Computed values

With PBE, we obtain for Pt3Se4S2 (R3, no. 146) (remark: doubtful) a density of states within about 0.2 eV of the Fermi energy of 0.169 states/eV per atom.

Calculations on Li2PbGeTe4 (I-4, no. 82) with revPBE (remark: doubtful: it includes the strain energy of another functional's geometry) yield a formation enthalpy of -0.4 eV atom⁻¹.

Calculations on K6BiAs (P4/mmm, no. 123) with MACE-MPA-0 (machine-learned potential) yield a shear modulus (VRH average) of 5.64 GPa, a Hill-averaged Young's modulus of 14.82 GPa, an elastic stiffness constant C11 of 24.89 GPa, an elastic stiffness constant C12 of 3.31 GPa, an elastic stiffness constant C13 of 11.93 GPa and an elastic stiffness constant C33 of 14.85 GPa.

In experiments on ZrSiO4 (I41/amd), the band gap is 7.1 eV (estimate from synchrotron-excited luminescence spectra). With HSE06, we obtain for ZrSiO4 (P-6m2) a calculated energy gap of 6.3 eV.